Within mTASK, alpha-magnesium sesquicarbide (at 12 gigapascals) is found to have a me* of 0.45 m0.
BeHgC₂N₄ (space group C222) was studied in LDA (remark: doubtful: it includes the strain energy of another functional's geometry), where its E_form equals -0.2 eV atom⁻¹.
magnesium polonide (space group F-43m) was studied in HSE06, where its calculated band gap equals 1.8 eV.
MnFeCo2Ni4 (space group Pmm2) (-4.5% biaxial strain in the (001) plane, other dimensions held) was studied in MACE-MPA-0 (machine-learned potential), where its energy difference ΔE with respect to the unstrained lattice equals 67.11 meV/atom and its direction-averaged in-plane stress σip (positive for tension) equals -24.08 GPa.
In₂PSb (space group P-4m2) was studied in optB88-vdW (remark: doubtful: it includes the strain energy of another functional's geometry), where its E_form equals 0.1 eV atom⁻¹.
Ag₃Cl₅ (space group C2/m) (uniaxial strain ε = +3% along [010]) was studied in PBEsol, where its electronic density of states near the Fermi level (within about 0.2 eV) equals 0.273 states/eV per atom, its energy difference ΔE with respect to the unstrained lattice equals 1.050 meV/atom and its σ (uniaxial, tension positive) equals 0.578 GPa.
HfZrSi2C4 (space group P3m1) was studied in ωB97X, where its calculated band gap equals 5.9 eV.
Fe₄PtPdNi₂ (space group Cmmm) (at 5 gigapascals) was studied in HSE03, where its net spin moment equals 1.8 Bohr magnetons per atom.
tungsten oxytetrabromide (space group I4) was studied in HSE06, where its calculated band gap equals 1.8 eV.
Within r2SCAN+SOC, MoPt₃ (space group Pmmn) is found to have a cell volume per atom of 15 Å³ per atom.
Measurements on SiC (phase not stated) find an electron mass of 0.6 m_e (mean value). silicon carbide (space group P3m1) was studied in MGGAC, where its me* equals 0.36 m0.
Within PBEsol, Mg₂PbSe₂Te (space group Cmc2₁) is found to have an E_form of -0.8 eV atom⁻¹.
PtCo₂PdNi₄ (space group Pmmm) (uniaxial strain ε = -1% along [100]) was studied in r2SCAN (remark: doubtful: the cells may be in different spin or electronic states, so their differences needn't come from the stated change), where its electronic density of states near the Fermi level (within about 0.2 eV) equals 0.987 states/eV per atom, its spin polarization around the Fermi energy equals -73.39 % and its largest single-site spin moment (m_max) equals 2.080 μB.
In the lab, unstrained ZrMo2O8 (C2/c) shows a volume of 13.00 Å³/atom (diffraction). ZrMo2O8 (space group C2/m) (+1.6% uniaxial strain along [001]) was studied in rev-vdW-DF2, where its cell volume per atom equals 15 Å³ per atom.
In4Al2N3Sb3 (space group P3m1) (at 1 GPa) was studied in r2SCAN+rVV10, where its lattice parameter a equals 3.283 Å, its c lattice constant equals 25.93 Å, its density equals 6.316 g/cm³, its avg. NN distance rNN equals 2.313 Å, its d_min(In–first shell) equals 2.085 Å and its maximum first-shell In–neighbour separation r_max equals 2.258 Å.
Within HSE06, K₂NaLaF₆ (space group I4/m) ((001) biaxial strain, ε = +0.75%) is found to have a lattice parameter a of 6.346 Å, a c lattice constant of 9.125 Å, a density of 3.200 g/cm³, an avg. NN distance rNN of 2.390 Å, a d_min(K–first shell) of 2.775 Å and a maximum first-shell K–neighbour separation r_max of 2.775 Å.